First-principles data

| Formula | Space group | experiment | Theory | Result |
|---|---|---|---|---|
| xenotime yttrium orthophosphate | - | volume = 11.94 Å³/atom (diffraction) | rev-vdW-DF2 | cell volume per atom 12.0 Å³/atom |
| neodymium hexaboride | Pm-3m, No. 221 | C44 = 59 GPa (single crystal, 200 K, ultrasonic) | r²SCAN+rVV10 | C33 490 GPa; C44 75.2 GPa; C66 75.2 GPa |